Formula; Space group; System; Theory; Remark; Result; experiment
MgCdHgSe₃; P3m1; -; DFT-PBEsol; doubtful: the gap is so narrow that the bands may be inverted; mean electron effective mass 0.03 m_e; -
Y₄FeRuNi₂; I4/mmm; -; DFT-r2SCAN; -; formation energy -0.15 eV/atom; -
MnNb₂O₆; C2/m; -; DFT-HSE06; -; volume 12.7 Å³/atom; MnNb2O6 (Pbcn): volume = 11.73 Å³/atom (diffraction)
Ca3BeN2O; P4/mmm; -; DFT-PBEsol; -; "lowest optical phonon at the zone centre (negative if imaginary) 125.5 cm⁻¹; mean electronic relative permittivity 5.146; mean lattice thermal conductivity at 300 K 11.03 W/(m K); lattice thermal conductivity across the c axis at 300 K 13.12 W/(m K); lattice thermal conductivity along the c axis at 300 K 6.853 W/(m K); mean lattice thermal conductivity at 300 K with a single isotope of each element 11.23 W/(m K)"; -
B2 RhIn; -; (110) biaxial strain, ε = -1.6%; DFT-HSE06; -; volume 16.1 Å³/atom; unstrained RhIn (Pm-3m): volume = 16.32 Å³/atom (diffraction)
Ga2Al2PAs3; P3m1; -; DFT-HSE06; doubtful: it includes the strain energy of another functional's geometry; formation energy -0.56 eV/atom; -
W₂O₂Cl₃F₃; Pm; -; r2SCAN+rVV10; -; "density 4.637 g/cm³; mean distance to the nearest neighbour 2.016 Å; lattice constant a 5.498 Å; lattice constant b 5.499 Å; β of the conventional cell 110.7 °; mean distance from F to its nearest neighbour 1.991 Å"; -
Cd₂GeSiSb₄; I4̄; external pressure of 3 GPa; DFT-r2SCAN; -; lowest optical phonon at the zone centre (negative if imaginary) 30.40 cm⁻¹; -
LaMg; Imma; -; DFT-PBEsol; -; volume 29.2 Å³/atom; LaMg (Pm-3m): volume = 31.29 Å³/atom (diffraction)
3R-WS₂; -; under +3% shear between [11̄00] and [112̄0]; GFN1-xTB (tight binding); -; lowest optical phonon at the zone centre (negative if imaginary) 305.7 cm⁻¹; -
Ni₂PtAg₃Bi₆; R3̄; (0001) biaxial strain, ε = +0.5%; DFT-PBEsol; -; lowest optical phonon at the zone centre (negative if imaginary) 54.10 cm⁻¹; -
La₂MnO₂; I4/mmm; -; DFT (LDA); not the ground state; "density of states within about 0.2 eV of the Fermi level 1.210 states/eV per atom; spin polarisation near the Fermi level -67.44 %; largest spin moment on one atom 4.016 μB"; -
Cu₂YGaS₄; I4̄; in the Cu₂InGaS₄ lattice; DFT-PBEsol; -; computed smallest direct gap 1.414 eV; -
La₂Rh₆BC; Fm3̄m; in the Sm₂Rh₆BC lattice; HISS; -; computed band gap 0.00 eV; -
Sc₂O₂Se; P3̄m1; uniaxially strained by -3% along [0001]; SevenNet-l3i5 (machine-learned potential); without LO-TO splitting; highest zone-center phonon frequency 495 cm-1; -
CaSnN₂; I4̄2d; -; r2SCAN+D3(BJ)-ATM; without LO-TO splitting; highest zone-center phonon frequency 674 cm-1; -
Ti₃S₃Se₂Te; R3; -; rVV10; without LO-TO splitting; highest zone-center phonon frequency 338 cm-1; -
Pb₅SSeTe₃; R3m; -; MACE-MPA-0 (machine-learned potential); "doubtful: it relaxed to a cell whose proportions differ from the given one's by over 8%; without LO-TO splitting"; highest zone-center phonon frequency 177 cm-1; -
Mg2GaBiO6; R3; -3% biaxial strain in the (10-10) plane; DFT-r2SCAN; -; computed band gap 1.97 eV; -
HfZr₃Cu₂; P4mm; -; DFT-PBEsol; -; "resistivity times mean free path, ρλ (in the basal plane) 14.19 10⁻¹⁶ Ω m²; resistivity times mean free path, ρλ (along c) 24.25 10⁻¹⁶ Ω m²; Poisson's ratio (Hill average) 0.315; longitudinal speed of sound in a polycrystal 4.691 km/s; transverse speed of sound in a polycrystal 2.438 km/s; elastic Debye temperature 306.9 K"; -
VRuCu₂; P4/mmm; -; SOGGA; -; "density of states within about 0.2 eV of the Fermi level 0.763 states/eV per atom; mean Fermi velocity 2.921 10⁵ m/s; shear modulus (Hill average) 77.63 GPa; Young's modulus (Hill average) 209.1 GPa; elastic constant C11 293.9 GPa; elastic constant C12 243.2 GPa"; -
Ta₃Mo; Fm3̄m; -; DFT-r2SCAN; -; "electron-phonon coupling constant λ 0.686; electrons' mean free path at 300 K 5.132 nm"; -
vulcanite CuTe; -; (001) biaxial strain, ε = +3%; rVV10; -; volume 24.2 Å³/atom; unstrained CuTe (Pmmn): volume = 22.45 Å³/atom (diffraction)
ZrSn₃O₈; Pmmm; -; r2SCANh; -; computed smallest direct gap 3.161 eV; -